Sc4Ag4Al3In in Imm2 | PET-OMat-S (machine-learned potential) | cell volume per atom: 19.6 Å³/atom
zinc-blende gallium(III) nitride, -2% isotropic strain within the (110) plane | GFN1-xTB (tight binding) | cell volume per atom: 12.6 Å³/atom; vs expt.: unstrained GaN (P63mc): volume 11.52 Å³/atom (diffraction)
hafnium ditelluride in R-3m | LDA | cell volume per atom: 28.4 Å³/atom
Ag2MnPbTe4 in I-42m | r2SCAN | cell volume per atom: 33.7 Å³/atom
Ti2CuAl3 in R-3m | PBEsol | cell volume per atom: 14.9 Å³/atom
Au2WS4 in I-42m | optB88-vdW | cell volume per atom: 24.0 Å³/atom
Ir2PtCuAl2 in C2 | SOGGA11 | cell volume per atom: 14.1 Å³/atom
Cd5Hg2S6Se in Imm2 | PET-OMat-S (machine-learned potential) | cell volume per atom: 26.9 Å³/atom
RbScF2Cl2 in P4/mmm | BEEF-vdW | cell volume per atom: 24.5 Å³/atom
CdZnSi2P4 in I-4 | PBEsol | cell volume per atom: 19.8 Å³/atom
Na2HgSiS4 in I-42m, uniaxial [110] strain of -4.5% | PET-OMAD-S (machine-learned potential) | cell volume per atom: 23.4 Å³/atom
ordered In0.75Ga0.25Sb0.25As0.75 in R3m | MACE-MPA-0 (machine-learned potential) | cell volume per atom: 29.7 Å³/atom
AgCu7 in P4/mmm | AM05 | cell volume per atom: 12.1 Å³/atom
ScGaAlN3 in Imm2, at a pressure of 2.5 GPa | PBEsol | cell volume per atom: 9.6 Å³/atom
BeIn2SiN4 in I-42m | PET-OMAD-S (machine-learned potential) | cell volume per atom: 11.6 Å³/atom
Ta3Pd2 in I4/mmm, +2% isotropic strain within the (001) plane | LDA | cell volume per atom: 16.3 Å³/atom
NiNb in P2_1/m | BEEF-vdW | cell volume per atom: 14.5 Å³/atom
ordered Na2Al0.5In0.5I3 in C2/m | OFR2 | cell volume per atom: 34.3 Å³/atom
Ba2La4SO7 in R3m | r2SCAN | cell volume per atom: 21.6 Å³/atom
TiV4W in F-43m, -2% biaxial strain in the (001) plane | HSE06 | cell volume per atom: 13.9 Å³/atom
CuAu-type copper indium diselenide, +1.5% isotropic strain within the (001) plane | r2SCAN | cell volume per atom: 24.8 Å³/atom; vs expt.: unstrained CuInSe2 (I-42d): volume 24.29 Å³/atom (diffraction)
Mo2Ru4AgAl in R-3m | LDA | cell volume per atom: 14.0 Å³/atom
BaCa2Mg in P4/mmm | r²SCAN-L | cell volume per atom: 41.2 Å³/atom
MgCdO2 in I-42d | PBEsol | cell volume per atom: 13.8 Å³/atom